Simulation summary

Formula, Symmetry, System, measured, Theory, Remark, Result
HfPdSi, C2/m, -, -, PET-OMAD-S (machine-learned potential), -, θD from the mean sound velocity 359.2 K
HfNbO6Pb2, R3m, -, -, PBEsol+DMFT, -, largest persistent d-electron local moment in the paramagnet 0.477 μ_B; maximum short-time (τ = 0) d-shell moment 1.482 μ_B; quasi-particle mass in units of the bare band mass 1.477
GeMg4Pt2Sn, P-6m2, -, -, PET-MAD-S 1.6 (machine-learned potential), -, second-order elastic constant C44 38.12 GPa; ν (Hill average) 0.296; vL (polycrystal) 4.399 km s⁻¹; shear sound speed (polycrystalline) 2.368 km s⁻¹; θD from the mean sound velocity 296.4 K
AuCaRbS2, Cmme, -, -, DFT (PBEsol), -, volume 29 Å³/atom
Ge2LaPdSi, I4mm, +2% biaxial strain in the (100) plane, -, HSE06 hybrid DFT, -, calculated energy band gap 0.0 eV
NiPdZn2, P4/mmm, -, -, HSE06 hybrid DFT, -, volume 13 Å³/atom
S3Se3Sn2V, R3, +2.4% biaxial strain in the (0001) plane, -, HSE06+D3(BJ), -, D(E) averaged from about 0.2 eV below to about 0.2 eV above EF 0.225 states/eV per atom; strain energy Es 11.64 meV atom⁻¹; mean in-plane stress (negative in compression) 3.499 GPa
Na2ZnO2, R-3m, -, -, r2SCAN meta-GGA, -, crystallographic density Dx 3.208 g/cm3; mean distance to the closest neighbouring atom 2.171 Å; length of lattice vector a 3.310 Å; mean Zn-site bond distance (CN = 6) 2.220 Å
AgCl6IrK2, P-3m1, +0.5% uniaxial strain along [1-100], -, Hartree-Fock, -, volume 34 Å³/atom
Pb5Pt6Sn, R32, -0.75% biaxial strain in the (0001) plane, -, DFT (PBEsol), -, D(E) averaged from about 0.4 eV below to about 0.4 eV above EF 0.441 states/eV per atom; strain energy Es 1.631 meV atom⁻¹; mean in-plane stress (negative in compression) -1.593 GPa
Ba2Ge2RhRu, P-4m2, -, -, PET-OMat-S (machine-learned potential), -, ΔHf -0.6 eV atom⁻¹
ZrNbTiN3, P-3m1, -, -, DFT (PBEsol), -, D(E) averaged from about 0.4 eV below to about 0.4 eV above EF 0.319 states/eV per atom; GH 165.8 GPa; isotropic Young's modulus in the Voigt–Reuss–Hill (VRH) scheme 418.9 GPa; second-order elastic constant C11 545.6 GPa; second-order elastic constant C12 171.3 GPa; second-order elastic constant C13 154.6 GPa
cubic GeTe, Fm-3m, -, volume = 27.27 Å³/atom (diffraction), DFT-LDA, -, volume 26 Å³/atom
Al2NbRu, P4/mmm, -, -, MACE-MPA-0 (machine-learned potential), -, GH 77.92 GPa; isotropic Young's modulus in the Voigt–Reuss–Hill (VRH) scheme 201.6 GPa; second-order elastic constant C11 260.2 GPa; second-order elastic constant C12 116.5 GPa; second-order elastic constant C13 116.4 GPa; second-order elastic constant C33 248.7 GPa
zinc telluride, I4/m, -, "ZnTe (cubic, F-43m): density = 5.636 g/cm³ (single crystal, 298 K)", DFT (PBEsol), -, crystallographic density Dx 4.809 g/cm3; mean distance to the closest neighbouring atom 2.593 Å; length of lattice vector a 11.16 Å; c-axis length 4.278 Å; mean bond length at the Te site for 4-fold coordination 2.646 Å
MgSrPdAg, R3m, -, -, DFT (PBEsol), -, compression modulus 44 GPa
Pt2Cu5Ni, I4/mmm, -1% biaxial strain in the (100) plane, -, PET-OMAD-S (machine-learned potential), without LO-TO splitting, maximum zone-center phonon frequency (no LO-TO splitting) 266 1/cm
AgCu2Mg, I4/mmm, -, -, HSE06 hybrid DFT, -, lowest q = 0 optical phonon frequency ν_opt (minus sign if imaginary) 120.9 1/cm
AlGaNP, P3m1, -, -, r2SCAN meta-GGA, -, lowest q = 0 optical phonon frequency ν_opt (minus sign if imaginary) 118.6 1/cm
Ga3Mg2Pd, Pmm2, -, -, PET-OMat-S (machine-learned potential), without LO-TO splitting, maximum zone-center phonon frequency (no LO-TO splitting) 235 1/cm
AsS2Sc3, P-3m1, -, -, PET-OMat-S (machine-learned potential), -, GH 53.07 GPa; isotropic Young's modulus in the Voigt–Reuss–Hill (VRH) scheme 133.9 GPa; second-order elastic constant C11 160.8 GPa; second-order elastic constant C12 51.88 GPa; second-order elastic constant C13 68.82 GPa; second-order elastic constant C33 142.8 GPa
BiBr2I4Na2Tl, P1, -, -, DFT (PBEsol), -, calculated energy band gap 2.3 eV
PbSb4SnZn2, I-4, at 3 GPa, -, r2SCAN meta-GGA, -, length of lattice vector a 6.227 Å; c-axis length 12.56 Å; crystallographic density Dx 6.434 g/cm3; mean distance to the closest neighbouring atom 2.648 Å; distance from lead to the closest atom in its first coordination shell 2.865 Å; longest Pb bond length in the first coordination shell 2.865 Å
InMg2NbRh4, P4/mmm, -, -, r2SCAN meta-GGA, -, volume 15 Å³/atom
Li2TeI4Br2, C2, -, -, rVV10, -, GH 7.46 GPa; isotropic Young's modulus in the Voigt–Reuss–Hill (VRH) scheme 19.28 GPa; max. Γ phonon freq. (computed cell) 249.4 1/cm; alloy formation enthalpy from the P-31m parent compounds Li2TeI6 and Li2TeBr6 6.606 meV atom⁻¹; ν (Hill average) 0.293
SrLaNi2Sb2, P-3m1, -, -, HSE06 hybrid DFT, -, calculated energy band gap 0.0 eV
Nb2Pd, I4/mcm, -, -, HISS, -, calculated energy band gap 0.0 eV
Hg2MgSe8Zn5, P3m1, on the lattice of MgHg2Zn5S8, -, r2SCAN meta-GGA, -, calculated Eg^dir 0.894 eV
chalcostibite copper antimony disulfide, -, -1.6% uniaxial strain along [010], unstrained CuSbS2 (Pnma): volume = 20.70 Å³/atom (diffraction), DFT (PBEsol), -, volume 20 Å³/atom
AsSiTa, P4/nmm, -, -, DFT (PBEsol), -, compression modulus 174 GPa
B2BiFeO6, R-3, on the lattice of YFeB2O6, -, r2SCAN meta-GGA, -, lowest q = 0 optical phonon frequency ν_opt (minus sign if imaginary) 115.5 1/cm
cadmium germanium phosphide chalcopyrite, -, -1% biaxial strain in the (110) plane, unstrained CdGeP2 (I-42d): volume = 22.15 Å³/atom (diffraction), MACE-MPA-0 (machine-learned potential), -, volume 23 Å³/atom